HSE06@PBE predicts that rock-salt strontium monotelluride has a calculated energy band gap of 2.40 eV. In experiments on it, the smallest direct gap is 3.6 eV (optical spectroscopy).
rev-vdW-DF2 gives 3R-tungsten disulphide an atomic volume of 17.9 Å³ per atom. As measured, WS2 (R3m) has a volume of 17.74 Å³/atom (diffraction).
PBE+D3(BJ) predicts that ZrSnS2Se2 (space group P3m1) has an average electron effective mass of 0.41 m_e.
PBEsol predicts that pseudobrookite iron(III) titanate (+3% biaxial strain in the (100) plane, other dimensions held) has a mean nearest-neighbour distance of 1.939 Å, a shortest bond length from Ti to its first coordination sphere of 1.904 Å and a longest Ti bond length in the first coordination shell of 2.124 Å.
HSE06@PBE gives a 2D slab of ordered W0.5Mo0.5Se1.5Te0.5 (remark: doubtful) an electron affinity χ of 3.51 eV.
PET-OMAD-S (machine-learned potential) gives Zr2PtNi (space group Amm2) (+1.5% biaxial strain in the (001) plane) a strain energy of 4.214 meV per atom and a mean in-plane stress (negative in compression) of 2.433 GPa.
PBEsol gives Hf3Nb2CN4 (space group R-3m) a density of states within about 0.2 eV of the Fermi energy of 0.342 states/eV per atom.
PBE+D3(BJ) predicts that CdAsTe3 (space group C2/m) (-1% biaxial strain in the (001) plane) (remark: doubtful) has a density of states within about 0.2 eV of the Fermi energy of 0.204 states/eV per atom.